We ran DFT-r2SCAN on Rb5BiCrO3 (space group P21/m) and found that its cell volume per atom is 33.8 Å³ per atom. We ran DFT-r2SCAN on V7O3 (space group C2/m) and found that its enthalpy of formation is -1.39 eV atom⁻¹. When CsAu (space group Fm-3m) is calculated with DFT-PBE, the cell volume per atom is 51.3 Å³ per atom. Experiment gives CsAu (Pm-3m) a volume of 38.60 Å³/atom (293 K, diffraction). We ran r²SCAN+rVV10 on V4SeS8I4 (space group P4/nmm) and found that its cell volume per atom is 28.4 Å³ per atom. We ran DFT-r2SCAN on MnNi4In (space group P63mc) and found that its highest magnetic moment on any atom is 3.96 Bohr magnetons, its Js is 0.90 T, its abs(P(EF)) is 61 % and its ferromagnetic stabilization energy relative to the lowest competing magnetic order is 10 meV per magnetic atom. We ran DFT-r2SCAN on CoCuAl6 (space group Pmc21, no. 26) and found that its net magnetization is 0.00 μ_B/atom. We ran DFT-HSE06 on RbAg3S2 (space group P-3m1, no. 164) and found that its calculated smallest direct band-gap energy Eg,dir is 3.10 eV. When Cs2LiInF6 (space group Fm-3m) is calculated with DFT-r2SCAN, the enthalpy of formation is -3.00 eV atom⁻¹. When La3VAs5 (space group P63/mcm, no. 193) is calculated with DFT-PBE, the enthalpy of formation is -1.11 eV atom⁻¹. When Zr2Mn3Fe (space group C2, no. 5) is calculated with DFT-r2SCAN, the highest magnetic moment on any atom is 3.11 Bohr magnetons, the Js is 0.00 T, the abs(P(EF)) is 0.0 % and the ferromagnetic stabilization energy relative to the lowest competing magnetic order is -27 meV per magnetic atom. When ZrSnO4 (space group P2/c) is calculated with r²SCAN+rVV10, the enthalpy of formation is -2.83 eV atom⁻¹. When TlReF6 (space group R-3m, no. 166) is calculated with DFT-r2SCAN (remark: the magnetic order is undecided), the highest magnetic moment on any atom is 0.91 Bohr magnetons, the Js is 0.18 T and the ferromagnetic stabilization energy relative to the lowest competing magnetic order is 0.0 meV per magnetic atom.